How well do first-principles methods describe Cr2GeC MAX phase (P63/mmc)?

Young's modulus. Calculations give 260 GPa with revTPSS, 245 GPa with HSE06, 242 GPa with vdW-DF-cx, 216 GPa with RPBE, 242 GPa with AM05, 253 GPa with LDA, 215 GPa with rVV10, 227 GPa with PBE, 255 GPa with r²SCAN0, 192 GPa with r2SCAN, 221 GPa with SCAN, 234 GPa with vdW-DF3-opt2, 250 GPa with HSE06+D3 and 239 GPa with PBEsol. In the lab it is 208 GPa (211 MAX phase), 245 GPa and 200 GPa (polycrystal).

Lattice constant a. Calculations give 2.969 Å with MS2, 2.931 Å with vdW-DF3-opt2, 2.879 Å with LDA, 2.958 Å with optB88-vdW, 2.957 Å with BEEF-vdW, 3.024 Å with r2SCAN, 2.914 Å with PBE+D3, 2.934 Å with PBE, 3.025 Å with HSE06, 3.022 Å with PBE0, 3.029 Å with r²SCANh, 2.997 Å with r²SCAN+D4, 2.99 Å with HSE06+D3 and 2.9 Å with PBEsol. In the lab it is 2.961 Å (Cr2AlC type), 2.955 Å (powder XRD), 2.95 Å (MAX phase) and 2.954 Å (MAX phase).

Band gap. Calculations give 0.00 eV with rVV10, 0.00 eV with r2SCAN, 0.00 eV with PBEsol, 0.00 eV with rSCAN and 0.00 eV with PBE. Measurements give 0 eV (Cr2AlC type, a metal, no gap).